DFT (PBE) gives Ta3NbCo8 [R3m, #160] (+3% biaxial strain in the (0001) plane) (remark: doubtful) a strain energy of 29.16 meV/atom.
DFT (PBEsol) gives TaVF [Cm, #8] (+3% biaxial strain in the (001) plane) a density of states within about 0.2 eV of the Fermi energy of 0.648 states/eV per atom, a ⟨vF⟩ of 3.293 10⁵ m/s, a strain energy of 17.74 meV/atom and an average in-plane stress (σxx + σyy)/2 (tensile > 0) of 6.688 GPa.
optB88-vdW predicts that cubic perovskite lanthanum titanium trioxide (-2.4% biaxial strain in the (001) plane) (remark: doubtful) has a strain energy of 16.28 meV/atom.
DFT (PBEsol) predicts that B2 YZn has an enthalpy of formation of -0.36 eV per atom. Experimentally, it has a formation enthalpy of -89.7 kJ/mol (give or take 0.023, extrapolated from higher temperatures, at 298 K, from the vapour pressure of zinc).
WC predicts that TiSiC2 [R3m, #160] (remark: doubtful: it includes the strain energy of another functional's geometry) has an enthalpy of formation of -0.11 eV per atom.
PBE+D3(BJ) predicts that HfVPtSe6 [P3m1, #156] (+2% biaxial strain in the (11-20) plane, other dimensions held) has an average nearest-neighbor distance of 2.571 Å, a shortest V nearest-neighbour distance of 2.538 Å and a longest V bond length in the first coordination shell of 2.575 Å.
PET-OMat-S (machine-learned potential) gives TiMo2NbO8 [Pmmm, #47] (remark: doubtful: it relaxed to a cell whose proportions differ from the given one's by over 8%; without LO-TO splitting) a highest-frequency Γ mode without LO–TO splitting of 669 cm⁻¹.
DFT (PBEsol) gives α-boron [R-3m, #166] a calculated Eg of 1.33 eV. Measurements on B (β, R-3m) find a band gap of 1.53 eV (direct).
MACE-MPA-0 (machine-learned potential) gives In2FeAlO6 [C2/m] a frequency of the lowest Γ-point optical mode (negative values denote imaginary frequencies) of -195.1 cm⁻¹.
DFT (PBE) predicts that SnSiGe2 [P3m1] (at 1.5 GPa) has a lattice parameter along the a axis of 4.117 Å, a lattice constant c of 6.835 Å, a ρ of 4.834 g/cm³, an average nearest-neighbor distance of 2.475 Å, a shortest Sn nearest-neighbour distance of 2.588 Å and a longest Sn bond length in the first coordination shell of 2.666 Å.
rSCAN gives GeSiCSn [P3m1, #156] a density of states within about 0.4 eV of the Fermi energy of 0.124 states/eV per atom.
DFT-LDA gives Cd2SeTe [R3m, #160] (remark: doubtful: it includes the strain energy of another functional's geometry) an energy relative to the P3m1 phase of -2.87 meV/atom.
DFT (PBE) gives BaSrHf2O6 [P4/mmm, #123] (+1% uniaxial strain along [010]) a conduction-band effective mass of 0.48 mₑ.
optB88-vdW predicts that WMoTe4 [P-6m2, #187] has an elastic constant C33 of 41.47 GPa, an elastic constant C44 of 13.29 GPa and a polycrystalline Poisson's ratio ν (Hill average) of 0.226.
DFT (PBEsol) gives Ca2CoAg [P4/mmm, #123] (+1% biaxial strain in the (001) plane) a lattice parameter along the a axis of 3.475 Å, a lattice constant c of 7.117 Å, a ρ of 4.771 g/cm³, an average nearest-neighbor distance of 2.987 Å, a shortest Ag nearest-neighbour distance of 3.136 Å and a longest Ag bond length in the first coordination shell of 3.558 Å.
SevenNet-l3i5 (machine-learned potential) predicts that CoPt2NiAl4 [Pm, #6] has a frequency of the lowest Γ-point optical mode (negative values denote imaginary frequencies) of 83.77 cm⁻¹.
DFT (PBEsol) gives La2ScAlO6 [I4/m, #87] (+1.6% biaxial strain in the (001) plane) a conduction-band effective mass of 0.71 mₑ.
DFT (PBEsol) predicts that Li3Ag [I4/mmm] has a ρ of 3.316 g/cm³, an average nearest-neighbor distance of 2.801 Å, a lattice parameter along the a axis of 4.121 Å, a lattice constant c of 7.591 Å and a minimum nearest-neighbour distance for Ag of 2.801 Å.
WC gives TiGeO4 [F-43m, #216] (at 1.5 GPa) a calculated Eg of 4.51 eV.
HSE06@PBE gives LiH [Fm-3m] (+5.4% shear strain between [110] and [001]) a calculated direct band gap of 3.961 eV.
GFN1-xTB (tight binding) predicts that CdZnGa4O8 [F-43m] (-1.2% biaxial strain in the (110) plane) has an average volume per atom of 11.7 Å^3/atom.
r2SCAN meta-GGA predicts that tetragonal BTO (+1.6% biaxial strain in the (110) plane, other dimensions held) has an average nearest-neighbor distance of 2.098 Å.
PET-OMAD-S (machine-learned potential) predicts that TiSn3S4Se4 [Cm, #8] has a frequency of the lowest Γ-point optical mode (negative values denote imaginary frequencies) of 46.66 cm⁻¹.
SCAN gives TaNb3V2N6 [P3m1, #156] (+0.75% biaxial strain in the (0001) plane) a density of states within about 0.4 eV of the Fermi energy of 0.153 states/eV per atom.